Calculated properties

compound, space group, system, experiment, method, remark, atomic volume [A^3/atom]
Au3Cl3Cs3K2Rb, Cm, -, -, SCAN+rVV10, -, 38.6
Cu-Co-Pt-Ni compound Cu2Co2PtNi, P4/mmm, +1% (001) biaxial strain, -, WC, -, 11.7
germanium dioxide (GeO2), I-4m2, -, GeO2 (P42/mnm): volume 9.23 Å³/atom (diffraction), r2SCAN+D3(BJ)-ATM, -, 16.8
Mg-Zr-Rh compound MgZr2Rh, P4mm, under uniaxial strain of +0.5% in the [110] direction, -, r2SCAN, -, 19.7
O4Se3Y4, Amm2, -, -, r2SCAN+D3(BJ)-ATM, -, 17.8
Al2B6N5P3, P3m1, -1.5% (0001) biaxial strain, -, PET-OMAD-S (machine-learned potential), -, 9.0
WC-type zirconium monosulfide, -, -, ZrS (P4/nmm): volume 19.88 Å³/atom (diffraction), GFN1-xTB (tight binding), -, 19.9
GeSi4Sn, P3m1, -, -, PBEsol, -, 22.6
Cd4Hg2STe5, P3m1, +1% (0001) biaxial strain, -, PET-OMAD-S (machine-learned potential), -, 33.2
fluorine (F), C2/m, under 1.5 GPa pressure, -, r2SCAN+D3(BJ), doubtful, 12.5
potassium sodium cadmium oxide (KNaCdO2), C2/m, -, -, HSE06, -, 17.3
AlInSe2SrTe2, Pnc2, -, -, PBEsol, -, 30.8
Ba2ScSbO6, Fm-3m, +2.25% biaxial strain in the (001) plane, -, PBEsol, -, 14.1
BiBr2SbTe2, Pm, -, -, HSE06+D3(BJ), -, 32.8
CGe4Si, P3m1, -, -, MS2, -, 18.9
Ba-Pt-Cu compound BaPtCu4, P-6m2, -, -, HISS+SOC, -, 17.7